Calculated properties

Within PBE0, antifluorite Li₂Se is found to have a V/N of 17.8 A^3/atom. When Li2Se (Fm-3m) is measured, the volume is 18.05 Å³/atom (diffraction).
delta-TiN was studied in BLYP, where its V/N equals 9.9 A^3/atom. In experiments on it, the volume is 9.51 Å³/atom (diffraction).
LiBaB9O15 (space group R-3c) was studied in DFT (PBE), where its V/N equals 11.9 A^3/atom. When LiBaB9O15 (R-3c) is measured, the volume is 11.37 Å³/atom (293 K, diffraction).
Within r²SCAN+rVV10, Nb (space group Im-3m) is found to have a V/N of 17.9 A^3/atom. In experiments on it, the volume is 17.98 Å³/atom (diffraction).